Calculated properties

GaBaNaS3 (space group Pnma) by HSE06 -> computed band gap 3.6 eV
K2NiF4-type Ca2GeO4 by HSE06 -> computed band gap 5.1 eV
Zn3WN4 (space group Pmn21) by DD-RSH-CAM with spin-orbit coupling -> computed band gap 4.2 eV; vs lab value: band gap 4.0 eV (powder, diffuse reflectance)
Tm2CaSe4 (space group Pnma) by HSE06 (remark: 4f levels left out) -> computed band gap 2.0 eV
ordered CuAlTe0.5S1.5 (space group C2) by an optimally tuned hybrid with spin-orbit coupling -> computed band gap 2.6 eV
BaHfN2 (space group P4/nmm) by DD-r2SCANH with spin-orbit coupling -> computed band gap 2.6 eV; vs lab value: band gap 2.17 eV (polycrystal, optical absorption edge)
SnZn3Cd12S16 (space group I-43m) by r2SCANh -> computed band gap 1.6 eV
Ru3Sr2O10 (space group C2/m) by HSE06 -> computed band gap 1.4 eV
In6PdBa (space group P4/mmm) by r²SCAN -> computed band gap 0.0 eV
Li2CdSiO4 (space group Pmn21) by HSE06 -> computed band gap 4.6 eV
K3SbSe3 (space group P213) by HSE06 -> computed band gap 3.1 eV
AlSiTe3 (space group P-31m) by r2SCAN+rVV10 -> computed band gap 1.4 eV
Ba15Hf16SnO48 (space group R3m), no spin by r2SCAN0 -> computed band gap 5.7 eV
BaTi2O5 (space group C2) by DD-RSH-CAM with spin-orbit coupling -> computed band gap 4.8 eV; vs lab value: optical gap 3.4 eV (roughly, at an unstated temperature, from the optical absorption edge, on a single crystal)
SnV2O7 (space group Pa-3) by HSE06 -> computed band gap 4.3 eV
AlPtTi (space group P63/mmc) by r²SCAN -> computed band gap 0.0 eV
SrBi2O6 (space group P-31m) by DD-RSH-CAM with spin-orbit coupling -> computed band gap 4.1 eV; vs lab value: optical gap 1.93 eV (diffuse reflectance)
W7Zr24N48Te (space group Cm) by HSE06 -> computed band gap 2.6 eV
zincite (ZnO) by an optimally tuned hybrid with spin-orbit coupling -> computed band gap 3.2 eV; vs lab value: band gap 3.2 eV (wurtzite)
BiNi2Y2 (space group Cmmm) by r²SCAN -> computed band gap 0.0 eV
AgRhCaH6 (space group F-43m) by HSE06 -> computed band gap 3.4 eV
B1 CaSe by HSE06 -> computed band gap 3.0 eV; vs lab value: band gap 3.85 eV
P4O9 (space group R-3c) by an optimally tuned hybrid -> computed band gap 9.1 eV
La2Sr2O5 (space group Cmce) by HSE06 -> computed band gap 5.0 eV